rVV10 run on C14H18Br2N2Pd in P-1, at 2 GPa finished: cell volume per atom = 9.1 Å^3/atom; vs experiment: C14H18Br2N2Pd (P-1) at ambient pressure: volume 10.39 Å³/atom (100 K, diffraction)
PET-OMat-S (machine-learned potential) run on Rh₄NiAg₅ in P3m1 finished: lowest zone-center optical phonon frequency (negative if imaginary) = 22.13 cm^-1
HSE06 run on AgZnGaS₃ in Cm, -1% equibiaxial strain in (001) finished: average electron effective mass = 0.20 m0
RPA@r2SCAN run on MnBiO₃ in Pm3̄m finished: formation energy per atom = -1.49 eV atom⁻¹
PET-OMat-S (machine-learned potential) run on Mn₂AgAl₃ in P4/mmm (remark: without LO-TO splitting) finished: maximum zone-center phonon frequency (no LO-TO splitting) = 321 cm^-1
PBEsol run on Mo₃VSe₄Te₄ in Pm finished: DOS near EF (about ±0.4 eV) = 0.382 states/eV per atom
rev-vdW-DF2 run on CuTa₂Sb₃ in P4̄m2 finished: cell volume per atom = 20.3 Å^3/atom
r2SCAN run on CuAu-ordered InGaSb₂ in P4̄m2 finished: GH = 26.94 GPa, Young's modulus E in the Hill approximation = 67.95 GPa, c11 = 87.18 GPa, c12 = 18.84 GPa, c13 = 35.23 GPa, c33 = 74.01 GPa